GGA-PBEsol predicts that Co2PBr [P-6m2] ((0001)-plane biaxial strain: -1.5%, cell clamped out of plane) has a mean Fermi velocity ⟨v_F⟩ of 2.187 10⁵ m/s, an E(ε) − E(0) of 6.221 meV per atom and a direction-averaged in-plane stress σ_ip (positive for tension) of -4.870 GPa. LDA gives AlIn [P4/mmm] (+4.5% uniaxial strain along [001]) (remark: doubtful) a mean Fermi velocity ⟨v_F⟩ of 14.00 10⁵ m/s and an E(ε) − E(0) of 7.445 meV per atom. GGA-PBEsol predicts that GdYTe2 [P-6m2] ((11-20) in-plane biaxial strain of -1.2%) has a mean Fermi velocity ⟨v_F⟩ of 1.933 10⁵ m/s, a maximum atom-resolved spin moment of 6.995 Bohr magnetons, an E(ε) − E(0) of 3.265 meV per atom and a direction-averaged in-plane stress σ_ip (positive for tension) of -1.470 GPa. LDA gives Ag2InSn [P-6m2] (remark: doubtful) a mean Fermi velocity ⟨v_F⟩ of 9.562 10⁵ m/s. LDA gives manganese telluride (MnTe) [P63/mmc] ((0001) in-plane biaxial strain of +1.2%) a mean Fermi velocity ⟨v_F⟩ of 3.178 10⁵ m/s, a maximum atom-resolved spin moment of 4.215 Bohr magnetons, an E(ε) − E(0) of 1.700 meV per atom and a direction-averaged in-plane stress σ_ip (positive for tension) of 1.040 GPa. Experimentally, MnTe (P63/mmc) has an ordered moment of 4.62 μB (for Mn, at 2 K, by neutron diffraction, on a single crystal). GGA-PBEsol predicts that Cu3Sn [P-6m2] (remark: doubtful) has a mean Fermi velocity ⟨v_F⟩ of 8.042 10⁵ m/s. GGA-PBE gives CoAuAg2 [Pmm2] (remark: doubtful) a mean Fermi velocity ⟨v_F⟩ of 2.517 10⁵ m/s. GGA-PBE predicts that L11 NiCu has a mean Fermi velocity ⟨v_F⟩ of 3.424 10⁵ m/s and a relative energy E_rel (reference: P-6m2 structure) of -14.01 meV per atom. GGA-PBE predicts that Tl3Al [P-6m2] (P = 2 GPa) has a mean Fermi velocity ⟨v_F⟩ of 9.179 10⁵ m/s. vdW-DF-C09 gives 1T-vanadium disulfide (using the TaS2 cell parameters) a mean Fermi velocity ⟨v_F⟩ of 2.182 10⁵ m/s and a maximum atom-resolved spin moment of 0.828 Bohr magnetons. r²SCAN predicts that SrSnCSe [R3m] (P = 2 GPa) has a mean Fermi velocity ⟨v_F⟩ of 2.164 10⁵ m/s. rSCAN predicts that Cd2PtZn [P4/mmm] ((001) in-plane biaxial strain of -3.6%) (remark: doubtful) has a mean Fermi velocity ⟨v_F⟩ of 10.06 10⁵ m/s.